[HSE] CdTeMoO6 in P-42_1m, uniaxial [110] strain of +3%: calculated smallest direct gap = 4.378 eV [measured: unstrained CdTeMoO6 (tetragonal, P-421m): band gap 3.59 eV]
[HSE06+D3(BJ)] C10H4Bi2S2 in P2_1/c, +2% biaxial strain parallel to (001), zero out-of-plane strain (remark: doubtful): calculated smallest direct gap = 0.752 eV
[DFT-LDA] cubic K2TeCl6: calculated smallest direct gap = 2.510 eV
[M06-HF] TaNO in C2/m, +2.25% shear strain between [100] and [010] (remark: doubtful: the k-points may have missed a band edge, or a crossing of bands): calculated smallest direct gap = 8.996 eV [measured: unstrained TaNO (C2/m): smallest direct gap 2.59 eV (powder, optical)]
[MS1] ThSnS3 in P2_1/m: calculated smallest direct gap = 1.344 eV
[RS-DDH] Cl in Cmce, at a pressure of 1.5 GPa: calculated smallest direct gap = 5.258 eV
[HSE] InAl5P2As4 in P3m1, (0001) in-plane biaxial strain of -1.5%: calculated smallest direct gap = 2.041 eV, median energy of the optical transitions = 5.471 eV, energy relative to the unstrained cell = 5.950 meV/atom, mean in-plane stress, positive in tension = -2.743 GPa
[DD-RSH-CAM] SbCl5 in P6_3/mmc, at a pressure of 0.5 GPa: calculated smallest direct gap = 4.836 eV
[PBEsol+D3(BJ)] CClAs in I4mm, at 1.5 GPa: calculated smallest direct gap = 2.106 eV
[vdW-DF2] C10H6S2 in P-1, at a pressure of 1 GPa: calculated smallest direct gap = 2.270 eV
[r²SCAN] CdZrO3 in Pnma, at a pressure of 20 GPa: calculated smallest direct gap = 3.782 eV
[HSE06@PBE] RbYS2 in R-3m, +3.6% shear strain between [11-20] and [0001]: calculated smallest direct gap = 4.057 eV
[HSE06+D3(BJ)] Ge2S3Se in Pm: calculated smallest direct gap = 1.072 eV
[TASK] LiBiO2 in P6_3/mmc: calculated smallest direct gap = 3.548 eV
[SCAN] Sn3GeSe4 in R3m, uniaxial [0001] strain of +0.5%: calculated smallest direct gap = 0.252 eV
[B3PW91] C14H8Se2 in P2_1/c, +2% biaxial strain parallel to (100), zero out-of-plane strain: calculated smallest direct gap = 3.619 eV
[HSE] Ag2HgSiSTe3 in Cm: calculated smallest direct gap = 1.117 eV, hole mass (harmonic mean over directions) = 0.257 m_e
[TASK] SrCF in C2/m: calculated smallest direct gap = 4.850 eV
[evGW0@r2SCAN] BaCaSn2O6 in P4/mmm: calculated smallest direct gap = 3.491 eV
[HSE] InSiTe3, 2D form, -1.5% in-plane biaxial strain: calculated smallest direct gap = 1.535 eV, energy relative to the unstrained cell = 4.571 meV/atom, mean in-plane stress, positive in tension = -1.159 N/m
[HSE06+D3] Kr in Im-3m: calculated smallest direct gap = 8.642 eV, median energy of the optical transitions = 14.10 eV, energy relative to the hcp structure = 4.10 meV/atom [measured: Kr (Fm-3m): optical gap 10.17 eV (n=1 exciton in vacuum-ultraviolet absorption)]
[HSE] Ag2In2Te3S in C2: calculated smallest direct gap = 1.025 eV
[HSE] Ga5Al3P8 in Amm2: calculated smallest direct gap = 2.304 eV
[DD-RSH-CAM+SOC] Sb2Se2Te in R-3m, +1% uniaxial strain along [11-20]: calculated smallest direct gap = 0.505 eV
[HSE] B5Al3PSb7 in Pmm2 (remark: doubtful): calculated smallest direct gap = 0.378 eV
[GGA-PBEsol] CdNb2O6 in C2/m: calculated smallest direct gap = 3.350 eV
[HSE] Sr3HgSb2O9 in P-3m1: calculated smallest direct gap = 1.579 eV
[PBE0] ScAgZrSe4 in Imma: calculated smallest direct gap = 1.641 eV
[HSE06+D3] Sb2Ga2SSe5 in Cm, uniaxial [001] strain of +0.75%: calculated smallest direct gap = 1.151 eV, energy relative to the unstrained cell = 0.202 meV/atom, uniaxial stress, positive in tension = 0.434 GPa
[CAM-B3LYP] tetragonal CaTiO3 in I4/mcm, +1.5% uniaxial strain along [110]: calculated smallest direct gap = 6.844 eV [measured: unstrained CaTiO3 (orthorhombic perovskite, Pnma): smallest direct gap 3.5 eV (Gamma-Gamma, approximate)]
[HSE] KNbN2 in Fd-3m: calculated smallest direct gap = 2.445 eV
[GW (G₀W₀@HSE06)] Mg2GaVO6 in R3: calculated smallest direct gap = 4.304 eV